| Crystal | Symmetry | System | lab value | Theory | Remark | Result |
|---|---|---|---|---|---|---|
| MoWN2 | P-3m1 | -2.4% uniaxial strain along [0001] | - | LDA | - | electronic DOS in a window of about ±0.2 eV centered on the Fermi energy 0.432 states/eV per atom; average Fermi velocity 7.272 10⁵ m/s |
| CrN | I4/mmm | -1.2% biaxial strain in the (001) plane | unstrained CrN (fcc, Fm-3m): density 6.14 g/cm³ | LDA | - | cell length a 2.810 Å; c lattice constant 4.025 Å; density 6.899 g/cm³; mean distance to the closest neighbouring atom 1.987 Å; shortest bond length from N to its first coordination sphere 1.987 Å; maximum distance from N to its first-shell neighbors 2.013 Å |
| alpha-Ti | P63/mmc | - | plasma energy 2.52 eV (Drude fit by eye to infrared optical constants) | PBEsol | - | electronic DOS in a window of about ±0.2 eV centered on the Fermi energy 1.058 states/eV per atom; Drude plasma energy ħω_p averaged over directions 3.927 eV; bare in-plane plasma frequency ωp,ab 3.873 eV; c-axis Drude plasma frequency 4.033 eV; directionally averaged resistivity–mean free path product 11.39 10⁻¹⁶ Ω m²; resistivity–mean free path product in the basal plane 12.51 10⁻¹⁶ Ω m² |
| TaVO4 | Cmmm | at 5 GPa | - | PBEsol | - | cell length a 6.602 Å; lattice parameter b 6.513 Å; c lattice constant 2.977 Å; density 7.676 g/cm³; mean distance to the closest neighbouring atom 1.971 Å; avg. NN distance at the V site (6 neighbors) 1.970 Å |
| Al4TeSeS2 | P3m1 | at 6 GPa | - | rVV10 | without LO-TO splitting | top zone-centre optical mode 485 cm-1 |
| CoNi3O4 | P2/m | +0.75% uniaxial strain along [100] | - | PET-OMat-S (machine-learned potential) | - | cell volume per atom 9.6 Å³/atom |
| In5P3As2 | I-4m2 | - | - | PBE | - | cell length a 4.281 Å; c lattice constant 30.20 Å; density 4.902 g/cm³; mean distance to the closest neighbouring atom 2.608 Å |
| SiO2 | P1 | +2% biaxial strain in the (001) plane, other dimensions held | - | PBEsol | - | mean distance to the closest neighbouring atom 1.629 Å; shortest bond length from O to its first coordination sphere 1.617 Å; maximum distance from O to its first-shell neighbors 1.652 Å |